Simulation summary

Formula  Symmetry  Case  Functional  Remark  Result  lab value
WMoSe6  Pmma  -  PBE+D3(BJ)  -  first-shell Mo bond distance (max.) 2.482 Å  -
rock salt CrC  -  -  TPSS  -  calculated energy gap 0.0 eV  -
NiCo₇Si₈  R3  +0.75% biaxial strain in the (0001) plane  DFT-PBEsol  -  a-axis length 6.254 Å; unit cell dimension c 15.17 Å; crystallographic density D_x 6.747 g/cm^3; average nearest-neighbor distance 2.310 Å; minimum distance from Co to its nearest neighbors 2.301 Å; first-shell Co bond distance (max.) 2.747 Å  -
MgCdS2  P3m1  +1% uniaxial strain along [1-100]  DFT-PBE  without LO-TO splitting  highest phonon wavenumber at q = 0 (without LO–TO splitting) 315 cm^-1  -
Ti₂ZrPb₃O₉  Pmm2  +1.6% biaxial strain in the (001) plane  PET-OMat-S (machine-learned potential)  -  strain energy per atom 2.149 meV per atom; mean in-plane stress σ_∥ (positive = tensile) 1.575 GPa  -
Nb4WC5  R-3m  -  DFT-PBEsol  -  formation energy -0.5 eV per atom  -
KH₂N  P4₂/ncm  -  PBE+D3(BJ)  -  formation energy -0.4 eV per atom  KH2N (P21/m): formation enthalpy -28.25 kcal/mol (298 K)
W₂GaCuO₈  P2  -  DFT-PBE  -  average volume per atom 11 A^3/atom  -
Hf2ZrCN2  I4mm  -  DFT-PBEsol  -  density of electronic states g(E) within roughly 0.2 eV on either side of the Fermi level 0.240 states/eV per atom; isotropically averaged Drude plasma energy 6.743 eV; ħω_p,ab 7.327 eV; Drude plasma energy ħω_p along the c axis 5.390 eV; ρ × λ (directional average) 10.14 10⁻¹⁶ Ω m²; product of resistivity and electron mean free path in the ab plane 8.772 10⁻¹⁶ Ω m²  -
RuTiO₃  R3c  at 10 GPa  DFT-r2SCAN  -  change in cell volume -3.850 %  -
Ge₂Sn₃SiN₈  Pm  +0.75% biaxial strain in the (100) plane  DFT-PBE  -  average volume per atom 15 A^3/atom  -
B2 AgMg  -  -  DFT-PBE  -  average volume per atom 19 A^3/atom  volume 18.00 Å³/atom (diffraction)
SnCaSc₂O₆  R3  -  DFT-PBE  -  calculated lowest direct band-gap energy E_dir 3.538 eV  -
NaTaSO2  P4/mmm  +2% biaxial strain in the (110) plane, other dimensions held  DFT-r2SCAN  doubtful  hole effective mass m_h* harmonically averaged over directions 0.582 mₑ  -
MoNbCSi  P3m1  P3m1 order with 57% unlike pairs  DFT-r2SCAN  -  formation energy -0.2 eV per atom  -
SnSSe  -  sheet, +3% biaxial strain in its plane  DFT-PBE  -  conduction band minimum below the vacuum level 5.2 eV  -
PbZnAsI  Pmm2  -  PBE+D3(BJ)  -  formation energy -0.2 eV per atom  -
RuNbCN  P-6m2  -  PET-OMAD-S (machine-learned potential)  -  bulk modulus 261 GPa  -
TaP  P6̄m2  at 10 GPa  DFT-PBE  -  density of electronic states g(E) within roughly 0.2 eV on either side of the Fermi level 0.138 states/eV per atom  -
BiCo₃Li₂O₈  R3̄m  on the lattice of Li2Co3TaO8  DFT-PBE  -  calculated lowest direct band-gap energy E_dir 1.045 eV  -
hcp Al  P6₃/mmc  -  optB88-vdW  -  lowest zone-centre optic mode frequency (negative when imaginary) 105.2 cm^-1  -
Au₃RbO₂  P3̄m1  -  DFT-PBEsol  -  lowest zone-centre optic mode frequency (negative when imaginary) 31.07 cm^-1  -
In₂SeS  -  sheet, +3% biaxial strain in its plane  HSE06@PBE  -  calculated energy gap 2.0 eV  -
MoWNb₂  Cmm2  +1.6% uniaxial strain along [100]  DFT-PBE  -  density of electronic states g(E) within roughly 0.2 eV on either side of the Fermi level 0.653 states/eV per atom; Fermi-surface average of v_F 6.046 10⁵ m/s; strain energy per atom 3.322 meV per atom; axial stress under uniaxial loading (tensile positive) 4.452 GPa  -
NiCoSi₄  R3̄m  +1.5% uniaxial strain along [0001]  revTPSS  -  density of electronic states g(E) within roughly 0.2 eV on either side of the Fermi level 0.179 states/eV per atom  -
Y₅Sb₃  P6₃/mcm  -1% uniaxial strain along [1-100]  DFT-PBEsol  -  density of electronic states g(E) within roughly 0.4 eV on either side of the Fermi level 0.760 states/eV per atom; strain energy per atom 1.012 meV per atom; axial stress under uniaxial loading (tensile positive) -1.156 GPa  -
GaP  R3̄m  -  DFT-PBEsol  without LO-TO splitting  highest phonon wavenumber at q = 0 (without LO–TO splitting) 458 cm^-1  GaP (zinc blende, F-43m): highest zone-centre phonon 367 cm⁻¹ (Raman spectroscopy)
HfMgAg₂Se₄  P3̄m1  -  PET-OMat-S (machine-learned potential)  -  formation energy -0.6 eV per atom  -
AlPNAs  P6̄m2  -  DFT-PBEsol  -  density of electronic states g(E) within roughly 0.2 eV on either side of the Fermi level 0.644 states/eV per atom; Fermi-surface average of v_F 4.033 10⁵ m/s  -
GaInSb₂  P3m1  -  DFT-PBEsol  doubtful: it includes the strain energy of another functional's geometry  formation energy -0.1 eV per atom  -
K2TiTeO6  Amm2  -  DFT-PBEsol  -  average volume per atom 12 A^3/atom  -
AlGaNP  P3m1  -3% biaxial strain in the (10-10) plane, other dimensions held  DFT-PBEsol  -  average nearest-neighbor distance 1.994 Å; minimum distance from Al to its nearest neighbors 1.854 Å; first-shell Al bond distance (max.) 1.854 Å  -